Simulation summary

[HSE06+D3] GaAsS3 (Cmc21): V/N = 18.9 A^3/atom
[r2SCAN] Ca2CoIrO6 (P2_1/c, monoclinic): V/N = 11.2 A^3/atom
[r²SCAN+rVV10] Rb2AgTbCl6 (Fm-3m, cubic): V/N = 29.5 A^3/atom
[r²SCAN+rVV10] Ba2MnTe3 (Pnma, orthorhombic): V/N = 36.3 A^3/atom; vs experimental value: volume 36.36 Å³/atom (diffraction)
[r2SCAN] AgMg2GaTe4 (I-42m): V/N = 32.2 A^3/atom
[r2SCAN] ZrNbB3 (Cmcm): V/N = 10.7 A^3/atom
[r²SCAN+rVV10] half-Heusler TiPtSn: V/N = 19.6 A^3/atom; vs experimental value: volume 19.48 Å³/atom (diffraction)
[r²SCAN+rVV10] Tl2WO4 (P-3m1): V/N = 19.3 A^3/atom
[r²SCAN+rVV10] RbLiSe (P4/nmm, tetragonal): V/N = 26.0 A^3/atom
[r2SCAN] La2O2Te (I4/mmm): V/N = 22.5 A^3/atom; vs experimental value: volume 22.13 Å³/atom (diffraction)
[r2SCAN] MgNb2N3 (P6_3/mcm, hexagonal): V/N = 10.3 A^3/atom
[rev-vdW-DF2] PdAsTe (P2_13, cubic): V/N = 21.5 A^3/atom
[r²SCAN+U] Ruddlesden-Popper Sr2MnO4: V/N = 12.8 A^3/atom; vs experimental value: volume 12.80 Å³/atom (diffraction)
[r²SCAN+U] MnAsO4 (P2_1/c, monoclinic): V/N = 12.0 A^3/atom; vs experimental value: volume 11.89 Å³/atom (293 K, diffraction)
[r²SCAN+U] NaZn3V4O12 (R-3): V/N = 9.8 A^3/atom
[r2SCAN] Ag8Al (P-31m, trigonal): V/N = 17.0 A^3/atom
[PBEsol] Ti2AlC MAX phase: V/N = 13.6 A^3/atom
[r²SCAN+rVV10] Be2GeSiN4 (Pc, monoclinic): V/N = 8.7 A^3/atom
[r2SCAN] chalcopyrite AgGaS2: V/N = 21.5 A^3/atom; vs experimental value: volume 21.30 Å³/atom (diffraction)
[r²SCAN+rVV10] ordered Mg0.2Cd0.8S (I-4, tetragonal): V/N = 24.5 A^3/atom
[r2SCAN] ZrTi2Bi (Cmcm, orthorhombic): V/N = 20.9 A^3/atom
[r²SCAN+rVV10] Ag2BeSiSe4 (I-4): V/N = 22.0 A^3/atom
[HSE06] Ba2Ca2Bi2S (I4/mmm, tetragonal): V/N = 36.5 A^3/atom
[r2SCAN] CaB2C2 (I4/mcm): V/N = 10.6 A^3/atom
[r2SCAN] Cu4HfSe4 (I-42m, tetragonal): V/N = 20.7 A^3/atom
[r2SCAN] MnGa4O8 (C2/m): V/N = 10.8 A^3/atom
[r2SCAN] Pd5ZnP (P4/mmm, tetragonal): V/N = 14.7 A^3/atom
[r2SCAN] Sc10Ge3Te3 (P-62m, hexagonal): V/N = 21.3 A^3/atom
[PBEsol] La4Ni2InB6 (R-3m): V/N = 15.4 A^3/atom
[r2SCAN] NbMn2B4 (Immm): V/N = 8.9 A^3/atom
[r2SCAN] moganite (SiO2): V/N = 12.6 A^3/atom; vs experimental value: volume 12.67 Å³/atom (298 K, diffraction)
[r²SCAN+U] CuPtF6 (P-1): V/N = 12.1 A^3/atom